First-principles data

At the PET-OMat-S (machine-learned potential) level, MnCuTlN$_{2}$ (P$\bar{4}$m2, no. 115) shows a cell volume per atom of 16 Å³/atom.
At the Stillinger-Weber (force field) level, ZnCd$_{4}$Se$_{5}$ (I$\bar{4}$m2, no. 119) (uniaxial strain ∥ [001]: +1.6%) shows a cell volume per atom of 27 Å³/atom.
At the MACE-MPA-0 (machine-learned potential) level, Bi$_{3}$Li$_{2}$NaS$_{6}$ (C2/m, no. 12) (-1.5% (010) biaxial strain) shows a cell volume per atom of 22 Å³/atom.
According to MS2, zinc-blende AlP (F-43m) has a cell volume per atom of 20 Å³/atom.
At the PET-OMAD-S (machine-learned potential) level, CdZnAsI (R3m) (-1% biaxial strain in the (0001) plane) shows a cell volume per atom of 30 Å³/atom.
At the DFT (PBEsol) level, CsCl-type KI (+2.4% (110) biaxial strain) shows a cell volume per atom of 39 Å³/atom. In experiments on unstrained KI (Fm-3m), the volume is 44.09 Å³/atom (diffraction).
According to DFT (PBEsol), Mg$_{4}$S$_{3}$Te (P3m1, no. 156) has a cell volume per atom of 25 Å³/atom.
According to rigid-ion Morse (force field), anatase-type SnO2 (I41/amd) has a cell volume per atom of 13 Å³/atom. As measured, SnO2 (P42/mnm) has a volume of 11.92 Å³/atom (diffraction).
At the DFT (PBE) level, V$_{3}$MnAg$_{2}$O$_{8}$ (R3m, no. 160) (remark: not the ground state) shows a cell volume per atom of 12 Å³/atom.
At the DFT (PBEsol) level, Sc$_{3}$B$_{5}$As$_{8}$ (Pm, no. 6) shows a cell volume per atom of 16 Å³/atom.
According to DFT (PBEsol), 2H-ScCuO$_{2}$ (P6$_{3}$/mmc, no. 194) (-1% (0001) biaxial strain) has a cell volume per atom of 12 Å³/atom. Experimentally, unstrained ScCuO2 (P63/mmc) has a volume of 12.79 Å³/atom (250 K, diffraction).
According to PET-MAD-S 1.6+D3(BJ) (machine-learned potential), trigonal Te (-1.5% (11$\bar{2}$0) biaxial strain) has a cell volume per atom of 34 Å³/atom. In the lab, unstrained Te (P3121) shows a volume of 33.94 Å³/atom (diffraction).
At the DFT-LDA level, HgMgSe$_{2}$ (P$\bar{4}$m2, no. 115) shows a cell volume per atom of 27 Å³/atom.
At the PET-OMAD-S (machine-learned potential) level, TiGaAl (I41md) (+2% uniaxial strain along [001]) shows a cell volume per atom of 15 Å³/atom.
At the MACE-MPA-0 (machine-learned potential) level, InScO$_{3}$ (P6$_{3}$/mmc, no. 194) shows a cell volume per atom of 13 Å³/atom.
According to PET-OMat-S (machine-learned potential), Y$_{2}$SiWO$_{8}$ (I$\bar{4}$, no. 82) (uniaxial strain ∥ [001]: +1%) has a cell volume per atom of 12 Å³/atom.